Simulation summary

tetragonal ZnSnO₂ in P4mm, #99
functional: MACE-MPA-0+D3(BJ) (machine-learned potential)
volume: 17 A^3/atom

YLuAl2O6 in I-42m
functional: DFT (PBEsol)
volume: 10 A^3/atom

rhombohedral Mg₂PBr in R3m, #160
functional: PBE+D3(BJ)
volume: 26 A^3/atom

orthorhombic Li₂FeO₂ in Immm, #71
functional: MACE-MPA-0 (machine-learned potential)
remark: doubtful: it relaxed to a cell whose proportions differ from the given one's by over 8%
volume: 11 A^3/atom

cubic Cr₃CuZn₄ in Im3̄m, #229
functional: DFT (PBEsol)
volume: 13 A^3/atom

trigonal TiMoS₃Se in P3m1, #156, -0.5% uniaxial deformation along [112̄0]
functional: GFN1-xTB (tight binding)
remark: doubtful: it relaxed to a cell whose proportions differ from the given one's by over 8%
volume: 18 A^3/atom

MnNbAs2 in P-3m1
functional: MACE-MPA-0 (machine-learned potential)
volume: 17 A^3/atom

cubic Mn₇Co in Im3̄m, #229
functional: PET-OMat-S (machine-learned potential)
volume: 11 A^3/atom

MgPbN2 in P3m1, at 12 GPa
functional: PW91
volume: 15 A^3/atom

orthorhombic ordered Ta₀.₅Nb₀.₅O₂ in Pmmm, #47, -0.5% uniaxial deformation along [010]
functional: PET-OMat-S (machine-learned potential)
volume: 12 A^3/atom

trigonal zinc germanium nitride (ZnGeN₂) in P3m1, #156
functional: DFT (PBE)
volume: 12 A^3/atom
measured: ZnGeN2 (Pna21): volume = 11.40 Å³/atom (diffraction)

monoclinic BAlN₂ in Cm, #8
functional: SevenNet-0 (machine-learned potential)
volume: 8 A^3/atom

HfPtS2Se2 in C2/m
functional: PBE+D3(BJ)
volume: 21 A^3/atom

sinoite (disilicon dinitride oxide)
functional: PBE+D4
volume: 12 A^3/atom
measured: volume = 11.76 Å³/atom (diffraction)

trigonal In₂AuSn in P3m1, #156
functional: DFT (PBE)
volume: 26 A^3/atom

hexagonal MnNiGe
functional: SevenNet-l3i5 (machine-learned potential)
volume: 13 A^3/atom

orthorhombic ScTaH₂ in Pmmm, #47, (001) in-plane biaxial strain of -0.75%
functional: DFT (PBEsol)
volume: 11 A^3/atom

monoclinic NiCuIn₂ in C2/m, #12
functional: PET-OMat-S (machine-learned potential)
volume: 18 A^3/atom

tetragonal ordered Hf₀.₅Ti₀.₅O₂ in I4̄m2, #119, under 10 GPa pressure
functional: vdW-DF-cx
volume: 12 A^3/atom

rhombohedral aluminum carbide, +3% uniaxial deformation along [0001]
functional: PBE+D3(BJ)
volume: 12 A^3/atom
measured: unstrained Al4C3 (R-3m): volume = 11.42 Å³/atom (diffraction)

hexagonal ordered Ge₀.₇₅Si₀.₂₅ in P6̄m2, #187
functional: DFT (PBEsol)
volume: 22 A^3/atom

LN-type zinc metastannate
functional: DFT (PBEsol)
volume: 11 A^3/atom

HfWN2 in P-6m2, -1% biaxial strain in the (10-10) plane
functional: DFT-LDA
volume: 10 A^3/atom

trigonal ordered Ga₀.₅Al₀.₅N in P3m1, #156, (101̄0) in-plane biaxial strain of -2.4%
functional: DFT (PBE)
volume: 11 A^3/atom